First-principles data

K2OsBr6 (space group Fm-3m, #225), uniaxial strain ∥ [001]: +1% by PET-OMat-S (machine-learned potential) -> elastic strain energy 0.112 meV per atom, uniaxial stress (tension positive) 0.104 GPa
CoNi4Si10 (space group Immm, #71) by PBEsol -> volume 13 Å^3/atom
NiCu3 (space group C2/m, #12) by EAM (force field) -> volume 12 Å^3/atom
HfNbCN (space group P-6m2, #187) by PBEsol -> K0 235 GPa
lonsdaleite Ge, uniaxial strain ∥ [11-20]: +1% by GFN1-xTB (tight binding) -> volume 24 Å^3/atom; vs observed: unstrained Ge (Fd-3m): volume 22.64 Å³/atom (298 K, diffraction)
ordered Sr0.5Ca0.5ZrO3 (space group Fm-3m, #225) by PBEsol -> mass per unit volume 4.830 g/cm³, avg. NN distance rNN 2.229 angstrom, unit-cell parameter a 8.235 angstrom, ⟨d⟩ from the Zr site to its 6 NNs 2.059 angstrom
KMgP (space group P4/nmm, #129), -4.5% (110) biaxial strain by PBEsol (remark: without LO-TO splitting) -> top zone-centre optical mode 355 cm^-1
AuInI4 (space group C2/m, #12), under an applied pressure of 1 GPa by PBE+D3(BJ) -> largest I–ligand distance in the first coordination shell 3.088 angstrom, (V − V0)/V0 -4.882 %
HfO2 (space group Pbcn, #60) by PBEsol -> volume 12 Å^3/atom; vs observed: HfO2 (P21/c): volume 11.53 Å³/atom (diffraction)
Ga2NAs (space group R3m, #160) by PBE -> mass per unit volume 5.438 g/cm³, avg. NN distance rNN 2.117 angstrom, unit-cell parameter a 3.634 angstrom, unit cell dimension c 18.30 angstrom, ⟨d⟩ from the N site to its 4 NNs 2.115 angstrom
GeSe (space group Pnma, #62) by PBEsol -> computed lowest direct band-gap energy E_dir 0.847 eV; vs observed: smallest direct gap 1.21 eV (orthorhombic layered, 300 K, photoreflectance)
FeIr3Sn4 (space group R3, #146), +2.4% equibiaxial strain in (0001), other strain components zero by PBEsol (remark: not the ground state) -> total DOS at the Fermi energy 0.709 states/eV per atom, spin polarization near the Fermi level -60.24 %, max. atomic spin moment ms 1.942 μ_B, elastic strain energy 19.41 meV per atom, half-trace of the in-plane stress tensor (compression negative) 6.904 GPa